First-principles data

| compound | symmetry | case | method | result | observed |
|---|---|---|---|---|---|
| hexagonal PbLaBi₃Si₃O₁₃ | P6₃ | - | r2SCAN | bulk modulus B0 78 GPa | - |
| cubic WFeGe | F4̄3m | - | HSE06 | computed direct gap Eg^dir 1.79 eV | - |
| LiCa4InAs4 | P21 | - | r2SCAN | magnetic moment 0.0 μB/atom | - |
| BeSiP2 | I-42d | carriers: electrons | a model fitted to full electron-phonon transport (PBEsol, on bands fitted to HSE06's) | peak directionally averaged thermoelectric power factor for electrons, predicted by a model fit to full matrix elements 58 μW/(cm K²) | - |
| cubic BiCu₇O₁₂ | Im3̄ | - | r2SCAN+U | shear modulus of elasticity 95 GPa; Young's modulus of elasticity 245 GPa | - |
| cubic barium nickel tungstate | Fm3̄m | - | r2SCAN+U | formation energy from the elements -2.6 eV atom⁻¹ | - |
| rhombohedral NbW₃ | R3̄m | - | r2SCAN, from the Fermi surface | direction-averaged plasma frequency 6.78 eV | - |
| tetragonal MgGa₂SiAs₄ | I4̄2m | - | r2SCAN | magnetic moment 0.0 μB/atom | - |
| trigonal MgPtTeO₆ | P321 | - | HSE06 | average volume per atom 11 A^3/atom | - |
| orthorhombic BeIrSbS₂ | Pca2₁ | - | r2SCAN+rVV10 | bulk modulus B0 130 GPa | - |
| rhombohedral Mg₂B₂O | R3̄m | - | LDA | formation energy from the elements -1.2 eV atom⁻¹ | - |
| rhombohedral Ba₆IrPt | R3 | - | isotropic Eliashberg theory in r2SCAN | superconducting critical temperature Tc (isotropic Migdal–Eliashberg, r2SCAN) 0.0 K | - |
| rhombohedral lithium metaborate | R3̄c | - | r2SCAN | average volume per atom 9 A^3/atom | LiBO2 (P21/c): volume = 9.26 Å³/atom (diffraction) |
| GaPSe4 | I-4 | - | r2SCAN | magnetic moment 0.0 μB/atom | - |
| tetragonal LuCo₂Si₂ | I4/mmm | - | PBEsol | phonon-limited resistivity along the most conductive direction at 300 K 9.55 μΩ-cm; maximum-to-minimum directional resistivity ratio 1.81; phonon contribution to the electrical resistivity at 77 K (Ziman formula) 1.67 μΩ-cm; phonon-limited temperature coefficient of resistivity α (300 K) 0.394 % per K; electron momentum relaxation time at 300 K (Drude model) 21.9 fs; PBEsol plasma energy 4.06 eV | - |
| rhombohedral Ge₃As₂ | R3̄m | - | r2SCAN | signed spin polarisation of the current (majority +, minority −) 0.00 %; lowest intraband plasma frequency over all polarization directions 6.09 eV; largest principal value of the plasma frequency tensor 6.61 eV; product of bulk resistivity and electron mean free path 13.6 10⁻¹⁶ Ω m²; best-axis resistivity scaling figure of merit ρ0 × λ 12.6 10⁻¹⁶ Ω m²; ρ × λ (worst-case axis) 14.1 10⁻¹⁶ Ω m² | - |